formula & symmetry & lab value & functional & energy of formation [eV per atom] \\
\hline
Ba8RhP3Br4 & R-3m & - & r2SCAN+rVV10 & -1.67 \\
Na2Pb3S4 & C2/m & - & r2SCAN+rVV10 & -0.83 \\
MnCuZn2 & Fm-3m & - & DFT (r2SCAN) & -0.09 \\
Hf8FeZn2 & C2/m & - & DFT (r2SCAN) & -0.07 \\
Ni2MnAl & P4/mmm & Ni2MnAl (alloy, Pm-3m): formation enthalpy -128 kJ/mol (high-temperature direct reaction calorimetry) & DFT (r2SCAN) & -0.48 \\
Ni2MnGe & Cmcm & - & DFT (r2SCAN) & -0.27 \\
PbTh(AsO4)2 & C2/m & - & DFT (r2SCAN) & -2.06 \\
Cr3V(PO4)6 & P1 & - & r2SCAN+U & -2.23 \\
Hf2TiAuN & P4/mmm & - & DFT (r2SCAN) & -1.08 \\
LiCrF4 & P2_1/c & - & r2SCAN+U & -3.10 \\
TiMnPd4 & C2/m & - & DFT (r2SCAN) & -0.53 \\
Yb4Mg3H14 & P-62m & - & DFT (r2SCAN) & -0.52 \\
Na4ScPa3Se8 & R-3m & - & r2SCAN+rVV10 & -1.58 \\
KScSnF6 & P3 & - & DFT (r2SCAN) & -3.34 \\
MgSnMoO6 & P4_2nm & - & DFT (r2SCAN) & -2.17 \\
NaAgMnI4 & I-4 & - & r2SCAN+U+rVV10 & -0.79 \\
RbTlW2O8 & P-3m1 & - & DFT (r2SCAN) & -1.99 \\
Sc4GeP2 & Cmcm & - & DFT (r2SCAN) & -1.27 \\
FrSnSb & P6_3mc & - & r2SCAN+rVV10 & -0.41 \\
Fr2MnV2O6Br2 & Cmm2 & - & r2SCAN+U & -2.20 \\
Zr4NS5 & C2/m & - & DFT (r2SCAN) & -1.79 \\
Li4Sr3Sb4 & Immm & - & r2SCAN+rVV10 & -1.04 \\
ScTaFe2 & P4/mmm & - & DFT (r2SCAN) & -0.02 \\
BaRu4P12 & Im-3 & - & DFT (r2SCAN) & -0.67 \\
MoPt6Zn & P4/mmm & - & DFT (r2SCAN) & -0.36 \\
Na3SmTm2Se6 & C2/m & - & r2SCAN+rVV10 & -1.98 \\
Zn2MnI6 & C2/m & - & r2SCAN+U+rVV10 & -0.69 \\
U2Cm3O10 & Cm & - & r2SCAN+U & -3.58 \\
Co5Ni & Amm2 & - & DFT (r2SCAN) & 0.01 \\
C5HBrClN3S & P2_1/c & - & r2SCAN+rVV10 & 0.14 \\
Rb2Y2PaS6 & C2/m & - & r2SCAN+rVV10 & -2.10 \\
HfZr6Ti2 & P6/mmm & - & DFT (r2SCAN) & 0.04 \\